Computed values

(0 0 1)-oriented tetragonal ScTiSi surface (No. 129), 14.3 Å film; WC; work function 3.16 eV
monoclinic CuSO4 (No. 11); HISS (remark: not the ground state); total magnetic moment per atom 0.17 Bohr magnetons per atom
monoclinic Sc8PdCu2 (No. 12), Ag substitutional on Cu, 25% Ag; HSE06; D(E) averaged from about 0.4 eV below to about 0.4 eV above E_F 0.584 states/eV per atom
(0 0 1)-oriented tetragonal Y5AuTe4 surface (No. 87), 12.1 Å film; HSEsol; work function 3.32 eV
cubic Nb6SnPb (No. 200); PET-OMat-S (machine-learned potential); E_form -0.03 eV per atom
hexagonal MgV4AlC2 (No. 187); LDA (remark: doubtful: it includes the strain energy of another functional's geometry); E_form -0.42 eV per atom
hexagonal AlGa7B16 (No. 191); r2SCAN; V/N 9.3 A^3/atom
orthorhombic SrB4O7 (No. 31), Zn substitutional on B (site 2 of 2), 1 in 16; HSE06; theoretical largest E_g near the Fermi energy 6.444 eV; theoretical E_gap (HOMO-LUMO) 1.800 eV; net spin magnetization integrated over the cell 1 μ_B; maximum local spin moment 0.364 μ_B; vs measured: undoped SrB4O7 (orthorhombic Pmn21): optical gap 10.33 eV (optical absorption edge)
ZrTiNi2Ge2 (R3m), (11-20) surface, 8.1 Å film; r2SCAN+rVV10; EA 3.96 eV
Zn7S5Te2 (P1), Sb substituting for S (site 3 of 5), 1 in 10; PET-OMAD-S+D3(BJ) (machine-learned potential); substitutional energy 2.84 eV
Mn2AuS4 (Fd-3m); r2SCAN; D(E) averaged from about 0.4 eV below to about 0.4 eV above E_F 0.534 states/eV per atom; spin polarization near the Fermi level 18.97 %; maximum local spin moment 3.290 μ_B
monoclinic Ir4YBiO12 (No. 12); HSE06 (remark: doubtful: the cell isn't fully relaxed); D(E) averaged from about 0.4 eV below to about 0.4 eV above E_F 0.160 states/eV per atom; spin polarization near the Fermi level -83.59 %; maximum local spin moment 0.742 μ_B; energy of mixing ΔE_mix (reference states: Ir2BiO6 and Ir2YO6, both in space group P-31m) 1.478 meV atom⁻¹